Q: What does phonons alone in r2SCAN, at 300 K give for LaYAl4 (F-43m)?
A: The electron MFP at 300 K (r²SCAN, incl. SOC correction if any) is 3.3 nm and the r2SCAN electron-phonon resistivity at 300 K, SOC-corrected where applicable is 68.35 μΩ·cm.

Task: estimate the phonons alone in r2SCAN, at 300 K result for orthorhombic palladium monosilicide.
Answer: electron MFP at 300 K (r²SCAN, incl. SOC correction if any) 9.6 nm and r2SCAN electron-phonon resistivity at 300 K, SOC-corrected where applicable 14.95 μΩ·cm

Task: estimate the r2SCAN+rVV10 result for AgCdInPo3 (Cm).
Answer: elastic shear modulus 10 GPa and Young modulus 27 GPa

Task: estimate the AMSET without the carriers' screening of phonons (r2SCAN's bands fitted to HSE06's, with spin-orbit coupling) result for MgZnTe2 (P-4m2).
Answer: electron mobility at 600 K (AMSET) 122 cm²/(V s), maximum n-type power factor at 600 K (AMSET) 6.7 μW/(cm K²), Seebeck coefficient calculated with AMSET at 600 K and an electron concentration of 10¹⁹ cm⁻³ -183 μV/K, peak dimensionless figure of merit for electron carriers at 600 K with an assumed phonon thermal conductivity κph 0.23, electron mobility μe at 600 K along the second-highest-mobility axis (AMSET) 128 cm²/(V s) and intrinsic electron–polar-phonon scattering rate at 600 K 76.0 per ps

Q: What does Boltzmann equation in r2SCAN+rVV10 give for lithium zinc antimonide (P63mc)?
A: The Wigner coherence term as a fraction of the total lattice thermal conductivity at 300 K (r2SCAN, Boltzmann transport) is 7.58 %, the κL anisotropy (max/min) at 300 K from the r²SCAN phonon BTE is 1.22, the lattice thermal conductivity along the least conductive direction at 300 K (BTE, r2SCAN) is 2.20 W/mK, the average phonon linewidth-to-frequency ratio at 300 K from the Boltzmann transport equation with r2SCAN is 5.44 %, the lattice thermal conductivity (κxx + κyy + κzz)/3 at 300 K (r2SCAN, BTE) is 2.36 W/mK and the average κ_lat (r2SCAN+vdW, 300 K, grain size 20 nm) is 1.36 W/mK.

Task: estimate the Boltzmann equation in PBEsol result for zinc-blende gallium(III) nitride (F-43m) (temperature: 300).
Answer: average lattice thermal conductivity at 300 K from the Boltzmann transport equation (PBEsol) 215.61 W/mK, lattice thermal conductivity along the least conductive direction at 300 K (BTE, PBEsol) 215.61 W/mK, lattice thermal conductivity anisotropy κ_max/κ_min at 300 K (PBEsol, BTE) 1.00, mean frequency-normalised phonon broadening at 300 K from Boltzmann transport with the PBEsol functional 0.20 % and interband tunnelling share of κ_lat at 300 K (Boltzmann equation, PBEsol functional) 1.00 %
Experimentally, GaN (P63mc) has a thermal conductivity of 200 W/(m K) (300 K).

Task: estimate the Boltzmann equation in r2SCAN, with Ge's mass set to 28.1 result for calcium metagermanate (C2/c) (temperature: 300, mass of: Ge, mass: 28.1).
Answer: coherence fraction κC/(κP + κC) at 300 K from r2SCAN BTE calculations with one element's mass modified 10.70 %, four-phonon scattering fraction for heat-carrying modes at 300 K from the Boltzmann transport equation with r2SCAN and an altered atomic mass for one element 9.0 %, phonon mean free path at 50% cumulative lattice thermal conductivity at 300 K (BTE, r2SCAN, one element's mass changed) 16.1 nm, κL along a at 300 K (BTE, r2SCAN, one element's mass modified) 4.79 W/mK, κL along b at 300 K (r2SCAN, phonon BTE, modified mass for one element) 4.07 W/mK and lattice thermal conductivity along the c axis at 300 K (BTE, r2SCAN, one element's mass modified) 6.61 W/mK

Task: estimate the HSE06 with spin-orbit coupling result for chalcopyrite BeSnP2.
Answer: n-side electron DOS mass 0.82 m_e and theoretical Eg^dir − Eg 0.11 eV

Task: estimate the r2SCAN meta-GGA result for antiperovskite Nd3PbN (100).
Answer: surface energy γ 0.86 J m⁻²

Task: estimate the r2SCAN meta-GGA result for LiSrIn4 (001) (Immm).
Answer: surface energy γ 0.73 J m⁻²

Q: What does r2SCAN meta-GGA give for spinel magnesium chromite?
A: The average volume per atom is 10.3 Å³ per atom.
In the lab, MgCr2O4 (Fd-3m) shows a volume of 10.33 Å³/atom (diffraction).

Q: What does HSE06 hybrid DFT give for NdGaO3 (Pnma) (remark: 4f levels left out)?
A: The theoretical minimum direct energy gap is 5.63 eV and the bandgap calculated with spin–orbit coupling (SOC) is 5.55 eV.
In the lab, it shows a smallest direct gap of 6.29 eV (generalized ellipsometry) and a band gap of 3.8 eV (single crystal).